Simulation summary

| crystal | space group | case | measured | theory | remark | result |
|---|---|---|---|---|---|---|
| Mn2CaAs2 | P-3m1, #164 | +3% biaxial strain in the (0001) plane, other dimensions held | - | hybrid DFT (HSE06) | not the ground state; without LO-TO splitting | highest zone-center phonon 207 cm⁻¹ |
| SrPtSb2 | Cmmm | - | - | HISS | without LO-TO splitting | highest zone-center phonon 196 cm⁻¹ |
| Ba2N2Br | C2/c, #15 | -1.6% uniaxial strain along [100] | - | DFT (r2SCAN) | - | longest distance from Br to its first shell of neighbours 3.430 Å; mean transverse strain 0.568 % |
| IrIn6 | P4/mmm | at 2 GPa | - | DFT (PBEsol) | - | volume 22.9 Å³ per atom |
| AlInB2Sb2P2 | Pmm2, #25 | - | - | DFT (PBEsol) | doubtful: the cell and its end members may not have kept one structure | energy of mixing from InAlB2P4 and InAlB2Sb4 in the Pmm2 structure 12.25 meV/atom |
| Pt3S8 | R-3, #148 | - | - | MACE-MPA-0 (machine-learned potential) | doubtful: it relaxed to a cell whose proportions differ from the given one's by over 8% | volume 18.0 Å³ per atom |
| BaI2 | I4/mmm, #139 | - | BaI2 (Pnma): volume 42.18 Å³/atom (diffraction) | vdW-DF | - | volume 48.7 Å³ per atom |
| IrBa2O6 | Fm-3m, #225 | - | - | DFT (PBEsol) | - | volume 14.6 Å³ per atom |
| Na3SH | Pm-3m, #221 | - | - | SCAN+rVV10 | - | calculated band gap 3.99 eV |
| LiNbO3-type TiMgO3 | R3c, #161 | +1% uniaxial strain along [11-20] | unstrained TiMgO3 (geikielite, R-3): band gap 3.7 eV | hybrid DFT (HSE06) | - | calculated band gap 5.09 eV |
| CaAgCuSi2 | F222 | - | - | r2SCAN+D3(BJ) | - | volume 17.2 Å³ per atom |
| Ir2ZrHfAs2 | P-4m2, #115 | - | - | DFT (PBEsol) | - | formation energy -0.89 eV per atom |